DFT results

La4Os6O19 (I23); DFT-PBEsol; shear modulus 47 GPa; Young's modulus 128 GPa
Ca2Si2AsP3 (Cmm2); DFT (r2SCAN); formation energy -0.48 eV per atom
paracostibite (cobalt antimony sulfide); hybrid DFT (HSE06); calculated least direct gap 1.34 eV; calculated band gap with spin-orbit coupling 1.32 eV; vs experiment: band gap 0.69 eV (thermal gap from high-temperature resistivity, Arrhenius fit of resistivity), band gap 0.69 eV (polycrystal, Arrhenius slope of the intrinsic resistivity above 700 K)
EuAuGa (Pnma); DFT (r2SCAN); magnetic moment 0.00 μB per atom
Cu3AsTe4 (I-42m); HSE06 with spin-orbit coupling; narrowing of HSE06's band gap by spin-orbit coupling 0.00 eV
Al2VTe4 (P-3m1); r2SCAN+rVV10; density 4.88 g/cm³; energy above competing phases 1 meV/atom; cohesive energy 3.76 eV/atom
MgZrF6 (Fm-3m); DFT (r2SCAN); volume 15.9 Å³ per atom
Ba3V2O7 (I4/mmm); r2SCAN+U; largest atomic moment 0.76 μB; magnetisation 0.00 T; lead of parallel spins over the best other order -51 meV per magnetic atom
Fe3Co2 (R-3m); PBEsol+DMFT at 600 K with a fixed double counting, paramagnetic; paramagnet's gap by DMFT 0.0 eV; largest instantaneous local moment along one axis by DMFT 2.58 μB; paramagnet's largest lasting local moment along one axis by DMFT 2.23 μB
La2Rh2Au (Cmmm), compare: elements; DFT-PBEsol; volume in PBEsol 22.14 Å³ per atom; formation energy in PBEsol -0.688 eV per atom
Co21In2B6 (Fm-3m); DFT (r2SCAN); largest atomic moment 2.13 μB; magnetisation 1.14 T; size of the spin polarisation at Fermi level 53 %; lead of parallel spins over the best other order 28 meV per magnetic atom
CH4O2N2 (P2_12_12_1); r2SCAN+D4; volume 8.0 Å³ per atom; vs experiment: volume 8.18 Å³/atom (100 K, diffraction)
chalcopyrite-ordered Ga2SbAs(110) surface; DFT (r2SCAN); ionization energy 4.92 eV
alpha-boron oxide; a learned potential, at 300 K with vibrations, on a structure that the potential relaxed and DFT didn't; volume at 300 K with vibrations by a learned potential 9.07 Å³ per atom; vs experiment: volume 9.05 Å³/atom (diffraction)
YMnAl(103) surface (Imma); DFT (r2SCAN); surface energy 1.41 J/m²
Er5Ge3N(11-22) surface (P6_3/mcm); r2SCAN+rVV10; work function 3.43 eV